1. Ca3Fe2W2O12 in Pm: PBE+U lattice constant a 5.501 Å, lattice constant b 5.527 Å, lattice constant c 7.735 Å, β of the conventional cell 90.10 °
2. ordered Hf₀.₅Zr₀.₅O₂ in P-4m2, (001) in-plane biaxial strain of -2%: DFT-PBEsol strain normal to the (001) plane 0.961 %
3. ZrSi₃C₂Ge₂ in P3m1: DFT-PBE density of states within about 0.2 eV of the Fermi level 0.363 states/eV per atom
4. SiGe5C2 in P3m1: DFT-r2SCAN (remark: doubtful: it includes the strain energy of another functional's geometry) formation energy 0.51 eV per atom
5. GeTi₂SnS₆ in P4/mmm: DFT-r2SCAN (remark: doubtful: it includes the strain energy of another functional's geometry) formation energy -0.58 eV per atom
6. ordered ZnSe₀.₅Te₀.₅ in R3m, uniaxial [0001] strain of +2%, laterally clamped: CHGNet 0.3.0 (machine-learned potential) lowest optical phonon at the zone centre (negative if imaginary) 37.77 cm⁻¹
7. Ag3AsSe3 in R3c, -2% biaxial strain in the (0001) plane: DFT-PBE strain normal to the (0001) plane 4.079 %
8. C14 HfAl2 in P63/mmc, +2% biaxial strain in the (0001) plane: DFT-r2SCAN lattice constant a 5.326 Å, lattice constant c 8.563 Å, density 7.339 g/cm³, mean distance to the nearest neighbour 2.764 Å, shortest distance from Hf to its first shell of neighbours 3.082 Å, longest distance from Hf to its first shell of neighbours 3.269 Å; vs measured: unstrained HfAl2 (P63/mmc): a = 5.241, c = 8.674 Å (powder X-ray diffraction), density = 7.532 g/cm³ (X-ray)
9. Fe₂HfTiO₆ in R3, 1.5 GPa: DFT (LDA) largest spin moment on one atom 0.000 μB
10. I₂O₅ in P2₁/c: DFT-r2SCAN (remark: doubtful) hole mass (harmonic mean over directions) 2.307 m_e
11. TaVSe5 in I4mm, at 3 GPa: DFT-PBEsol volume 33.7 Å³ per atom
12. FeCoNi in Imm2, uniaxially strained by -0.5% along [010]: EAM (force field) energy relative to the unstrained cell 0.064 meV/atom, uniaxial stress, positive in tension -0.380 GPa
13. ordered W₀.₅Mo₀.₅Se₂ in P-6m2, (0001) in-plane biaxial strain of +1%: r2SCAN+D3(BJ) strain normal to the (0001) plane -0.459 %
14. CaCNSb in R3m, at 1.5 GPa: PBE0@PBE calculated band gap 1.28 eV
15. Hf₂TiO₆ in P-3m1, cell parameters taken from Hf₂ZrO₆: optB88-vdW hole mass (harmonic mean over directions) 0.724 m_e
16. Sn₃SSe₅ in P3m1: PBE+D3(BJ) electron effective mass 0.28 electron masses
17. MgCu₂Se₂ in P-4m2: PBE+D3(BJ) (remark: without LO-TO splitting) highest zone-center phonon 306 cm⁻¹
18. ordered Zr₀.₂₅Ti₀.₇₅Si₂ in C222: DFT (LDA) density of states within about 0.4 eV of the Fermi level 0.355 states/eV per atom
19. Sn₃N₄ in I-43d: HSE06@PBE calculated band gap 1.05 eV; vs measured: Sn3N4 (γ, spinel, Fd-3m): band gap = 1.55 eV
20. Mn3Sn in P63/mmc: DFT-PBEsol largest spin moment on one atom 1.657 μB; vs measured: ordered moment = 3 μB (for Mn, by neutron diffraction)
21. BaSrFeBiO₆ in F-43m, 4 GPa: DFT-PBEsol (remark: not the ground state) volume 13.3 Å³ per atom
22. TiNb₄Ru₅ in P4/mmm, sheared by +5.4% between the [001] and [100] axes: WC density of states within about 0.2 eV of the Fermi level 0.979 states/eV per atom
23. CsKCl2 in R-3m, +1% biaxial strain in the (0001) plane: GW (G₀W₀@PBE) calculated smallest direct gap 7.638 eV
24. Ba₃B₂As₄ in P2₁2₁2₁, (010) in-plane biaxial strain of +1%: DFT-PBE hole mass (harmonic mean over directions) 1.528 m_e